PET-OMat-S (machine-learned potential) predicts that the (010) face of Mo2W3 in Fmmm, no. 69 (6.8 Å thick film) has a surface energy of 3.07 J/m2. PET-OMat-S (machine-learned potential) gives Ga3In3S2Se4 in Cm, no. 8 (remark: doubtful: it includes the strain energy of another functional's geometry) an energy of formation of -0.53 eV/atom. r2SCAN+D3(BJ) gives In2SSe in Cm, no. 8 a mean spacing of the layers of 4.351 Å. LDA gives the (0001) face of hexagonal Si2Ta (4.4 Å thick film) a density of states within about 0.2 eV of the Fermi level of 0.623 states/eV per atom. PBEsol gives the (010) face of PdSi2Ti in Pmc2_1, no. 26 (9.5 Å thick film) a mean distance to the nearest neighbour of 2.414 Å, a distance between the film's outermost nuclei of 8.808 Å and a shortest distance between two atoms of 2.345 Å. PBEsol gives AuIn4 in Ccce a density of states within about 0.2 eV of the Fermi level of 0.380 states/eV per atom. r2SCAN+rVV10 gives a neutral vacant Mg site (Va(Mg)) (next to 2 Au and 10 Mg) in AuMg5 in R32, no. 155 (24 atoms/cell) a density of states within about 0.4 eV of the Fermi level of 0.341 states/eV per atom. PBE gives N replacing O (N(O)) (site 4 of 4) in BaO6SrTi2 in Amm2, no. 38 (8.33% N doping) a net spin moment of the cell of 1 μB and a largest spin moment on one atom of 0.244 μB. revPBE predicts that the (110) face of GaSb (4.4 Å thick film) has a calculated smallest direct gap of 1.331 eV. In the lab, bulk GaSb (zinc blende, F-43m) shows a band gap of 0.81 eV (0 K, low-temperature photoluminescence). HSE06@PBE predicts that ZrGeO4 in I41/a has a calculated band gap of 5.98 eV. LDA gives an ultrathin sheet of 1T-HfSe2 (1L nanosheet) an electron affinity of 5.15 eV. PBE+D3(BJ) gives an ultrathin sheet of Cl6Mg2Zn in C2/m, no. 12 (2L) an ionization energy of 7.96 eV. PBE+D3(BJ)+U predicts that the (111) face of cuprite (Cu2O) (12.1 Å thick film) (remark: doubtful: it includes the strain energy of another functional's geometry) has a surface energy of 1.12 J/m2. PBEsol gives Ca12Ge3O4Si in Pmm2, no. 25 an energy of formation of -1.61 eV/atom. LDA gives the (100) face of O4RuTa in Cmmm, no. 65 (12.8 Å thick film) a calculated band gap of 0.00 eV. HSE06 predicts that B1 NY has a calculated widest gap near the Fermi level of 1.072 eV and a calculated gap between filled and empty levels of 1.072 eV. In experiments on it, the band gap is 1.5 eV. LDA gives the (11-20) face of AlInSb2 in R3m, no. 160 (11.4 Å thick film) an ionization energy of 4.92 eV. PBEsol gives Be2CdO4Zn in Pm, no. 6 a calculated band gap of 1.42 eV. AM05 gives a neutral vacant Ge site (Va(Ge)) (site 1 of 2) in Ge5N8Si in I-4, no. 82 (28 atoms/cell) a net spin moment of the cell of 4 μB and a largest spin moment on one atom of 0.673 μB. r2SCAN+D3(BJ) predicts that neutral interstitial Cu (Cu(i)) in AsIn2Sb in P-4m2, no. 115 (pure-element reservoirs, 32-atom supercell) (remark: doubtful: it includes the strain energy of another functional's geometry) has a defect formation energy of 1.39 eV. LDA predicts that In replacing Sn (In(Sn)) in C5Si4Sn in P3m1, no. 156 (1 out of 4) (remark: doubtful: it includes the strain energy of another functional's geometry) has a substitution energy of 0.81 eV. PBE+D3 gives a slab model of the (100) surface of AlGa4P5 (t_film ≈ 9 Å, surface ∥ parent {310}_cubic, outermost Ga → B) an electron affinity of 4.70 eV. HSE06@PBE predicts that the (11-20) face of Al2AsSb in R3m, no. 160 (10.6 Å thick film) has an ionization energy of 5.29 eV. r2SCAN+D3(BJ) gives a sheet of PbF4 in I4/mmm (2 layers) an ionization energy of 11.20 eV. LDA predicts that the (110) face of SeZn (10.1 Å thick film) (remark: doubtful: it includes the strain energy of another functional's geometry) has a surface energy of 0.51 J/m2. As measured, the (110) surface of SeZn (F-43m) has a surface energy of 0.6 J/m² ((110) face, fracture energy, fracture experiments). optB88-vdW gives the (010) surface of Sc2Pt3Si2 in Pbam (13.0 Å film) a work function of 3.77 eV. PBE+D3(BJ) gives the (110) face of AlGaN2 in P4/mmm, no. 123 (16.6 Å thick film) an electron affinity of 3.46 eV. PET-OMat-S (machine-learned potential) predicts that a neutral Se vacancy in orthorhombic PdSe2 in Pbca (24-atom cell, Pd-rich) (remark: doubtful: it includes the strain energy of another functional's geometry) has a defect formation energy of 0.70 eV. LDA gives the (110) face of CaH2 in Fm-3m, no. 225 (17.1 Å thick film) an ionization energy of 2.82 eV. PBEsol predicts that the (11-20) face of WC-type NNb (7.4 Å thick film) has a work function of 4.11 eV. Experimentally, NNb (phase not stated) has a work function of 3.92 eV. PBE+D3(BJ) gives AlGaIn2P4 in Pm, no. 6 an energy of mixing from InAlP2 and InGaP2 in the Pmn21 structure of 0.553 meV/atom. r2SCAN predicts that the (10-10) face of PtSb2 in P-3m1, no. 164 (3.5 Å thick film) has a density of states within about 0.2 eV of the Fermi level of 0.960 states/eV per atom.